{"formula": "ZrTe₂", "sg": "P3̄m1, trigonal", "case": "+0.75% biaxial strain parallel to (0001)", "xc": "PBE+D3(BJ)", "remark": "without LO-TO splitting", "highest phonon wavenumber at q = 0 (without LO–TO splitting) [cm-1]": 223}
{"formula": "t-Se", "case": "under biaxial strain of +1.6% in the (0001) plane, other dimensions fixed", "xc": "PBE+D3(BJ)", "remark": "without LO-TO splitting", "highest phonon wavenumber at q = 0 (without LO–TO splitting) [cm-1]": 204, "measured": "unstrained Se (P3221): highest zone-centre phonon = 237 cm⁻¹ (Raman-active A1 mode)"}